Calculated properties

We ran r2SCAN on orthorhombic Pb4 S2 Se1 Te1 (space group Pmmm, orthorhombic) (remark: without LO-TO splitting) and found that its top zone-centre optical mode is 198 1/cm. When orthorhombic Se2 Sn1 Te2 Zn3 (space group Amm2, orthorhombic) is calculated with PET-OMAD-S (machine-learned potential), the formation enthalpy is -0.4 eV atom⁻¹. We ran LDA on monoclinic Cu2 Ga2 S3 Se1 (space group C2, monoclinic) and found that its mean atomic volume is 19 A^3/atom. We ran MACE-MPA-0+D3(BJ) (machine-learned potential) on InGaTe3 (space group P21/m) and found that its min. optical phonon freq. at Γ (imag. as negative) is 19.16 1/cm. When trigonal Pt1 S6 Sn2 (space group P-3m1, trigonal) (cell parameters taken from Sn<sub>2</sub>PtSe<sub>6</sub>) is calculated with HISS, the calculated lowest direct band-gap energy E<sub>dir</sub> is 2.273 eV. We ran BEEF-vdW on CrB-type CaSi and found that its DOS within ~0.2 eV of E<sub>F</sub> is 0.434 states/eV per atom, its average v<sub>F</sub> is 3.586 10⁵ m/s, its polarization-averaged intraband plasma energy is 2.746 eV and its ρ × λ (directional average) is 28.98 10⁻¹⁶ Ω m². We ran r2SCAN+SOC on TlSbF6 (space group R-3) and found that its electron effective mass m* is 0.93 m_e. When InAu2ZnGa (space group P3m1) is calculated with HSE03 (remark: doubtful: it relaxed to a cell whose proportions differ from the given one's by over 8%), the calculated VBM–CBM gap is 0.0 eV. We ran r2SCAN on tetragonal K1 Na1 Rb1 Se4 Ta1 (space group I-4, tetragonal) (remark: doubtful: the cell and its end members may not have kept one structure) and found that its mixing energy relative to RbNa<sub>2</sub>TaSe<sub>4</sub> and RbK<sub>2</sub>TaSe<sub>4</sub> in the I-42m structure is -4.087 meV per atom. When hexagonal Cd2 Mn1 O3 (space group P6<sub>3</sub>mc, hexagonal) is calculated with PBEsol (remark: not the ground state; doubtful: two programs disagree under PBEsol), the maximum site-projected spin moment is 3.882 μB. When tetragonal As1 La2 Sb1 (space group P4/mmm, tetragonal) is calculated with PBEsol, the K<sub>0</sub> is 63 GPa. We ran vdW-DF2 on tetragonal Pt1 V1 (space group P4/mmm, tetragonal) (+4.5% equibiaxial strain in (100)) and found that its min. optical phonon freq. at Γ (imag. as negative) is 101.8 1/cm. We ran mBEEF on Ti3Pt2PdIn2Al (space group Amm2) (remark: doubtful: the average over energy may be far from the value at the Fermi level itself, and can even change the other way) and found that its DOS within ~0.2 eV of E<sub>F</sub> is 0.577 states/eV per atom. We ran MACE-MPA-0 (machine-learned potential) on cubic Cu4 Pd1 Sb1 (space group F-43m, cubic) (at a pressure of 4 GPa) and found that its min. optical phonon freq. at Γ (imag. as negative) is 56.41 1/cm. When monoclinic Ag1 Au1 P1 Sb1 Sr2 (space group Cm, monoclinic) is calculated with MS-B86bl (remark: doubtful: it includes the strain energy of another functional's geometry), the mixing energy relative to Sr<sub>2</sub>Ag<sub>2</sub>PSb and Sr<sub>2</sub>Au<sub>2</sub>PSb in the P-6m2 structure is 3.097 meV per atom. When trigonal Ba1 Hf1 O8 P2 (space group P-3m1, trigonal) (+1.5% equibiaxial strain in (0001)) is calculated with r2SCAN, the ΔE vs. the undeformed cell is 4.873 meV per atom and the mean in-plane normal stress in the tension-positive convention is 3.421 GPa. When tetragonal Pd1 Ta2 (space group P4/nmm, tetragonal) is calculated with PET-MAD-S 1.6 (machine-learned potential), the min. optical phonon freq. at Γ (imag. as negative) is 80.31 1/cm. When MnRe3Ga4Si4 (space group I4mm) (+1.5% uniaxial strain along [110]) is calculated with HSE06, the calculated VBM–CBM gap is 0.8 eV. We ran HSE06 on Sn2Pb5Si (space group P3m1) and found that its DOS within ~0.2 eV of E<sub>F</sub> is 0.187 states/eV per atom, its Hill shear modulus is 15.06 GPa, its E<sub>VRH</sub> is 39.61 GPa, its elastic stiffness coefficient c<sub>11</sub> is 54.90 GPa, its elastic stiffness coefficient c<sub>12</sub> is 27.69 GPa and its elastic stiffness coefficient c<sub>13</sub> is 23.11 GPa. When tetragonal Al3 Ga2 P5 (space group I-4m2, tetragonal) is calculated with HISS, the mean atomic volume is 20 A^3/atom. When monoclinic Ba2 Bi2 O2 Te3 (space group C2/m, monoclinic) (cell parameters taken from Ba<sub>2</sub>Bi<sub>2</sub>O<sub>2</sub>Se<sub>3</sub>) is calculated with r2SCAN, the avg. NN distance r<sub>NN</sub> is 2.509 Å and the Te-site bond distance averaged over the first neighbor shell is 3.242 Å. When cubic F6 Mn1 Sn1 (space group Fm-3m, cubic) is calculated with PET-OMat-S (machine-learned potential) (remark: not the ground state; without LO-TO splitting), the top zone-centre optical mode is 581 1/cm. We ran rev-vdW-DF2 on rhombohedral graphite (C) (space group R-3m, rhombohedral) and found that its mean atomic volume is 9 A^3/atom. When it is measured, the volume is 8.74 Å³/atom (diffraction). We ran PET-OMat-S (machine-learned potential) on rhombohedral Hg3 Se2 Te3 Zn2 (space group R3m, rhombohedral) (remark: without LO-TO splitting) and found that its top zone-centre optical mode is 201 1/cm. We ran r2SCAN on monoclinic Ge2 H6 K1 Na1 (space group Pm, monoclinic) and found that its calculated VBM–CBM gap is 2.6 eV. When tetragonal As1 Bi2 Ga4 Sb1 (space group I-4, tetragonal) is calculated with PBE0, the mean atomic volume is 29 A^3/atom. When MoAu (space group Pmmn) is calculated with PBEsol, the DOS within ~0.2 eV of E<sub>F</sub> is 0.648 states/eV per atom and the average v<sub>F</sub> is 4.283 10⁵ m/s. We ran r2SCAN on orthorhombic Bi2 Ge1 O5 (space group Cmc2<sub>1</sub>, orthorhombic) (-0.75% equibiaxial strain in (100)) and found that its ε(0) is 33. We ran LDA on tetragonal Ag1 Cu1 Mn1 S4 Sb1 (space group I-4, tetragonal) (remark: doubtful: it includes the strain energy of another functional's geometry) and found that its mixing energy relative to Cu<sub>2</sub>MnSbS<sub>4</sub> and Ag<sub>2</sub>MnSbS<sub>4</sub> in the I-42m structure is -6.515 meV per atom. When orthorhombic Ir3 Mg1 (space group Imm2, orthorhombic) (-1.5% equibiaxial strain in (001)) is calculated with PET-OMat-S (machine-learned potential), the mean atomic volume is 14 A^3/atom. We ran PET-OMat-S (machine-learned potential) on Sc2NiAg (space group P4/mmm) and found that its min. optical phonon freq. at Γ (imag. as negative) is 97.90 1/cm. When Sr2CoAuN (space group P4/mmm) is calculated with LDA, the DOS within ~0.2 eV of E<sub>F</sub> is 0.415 states/eV per atom.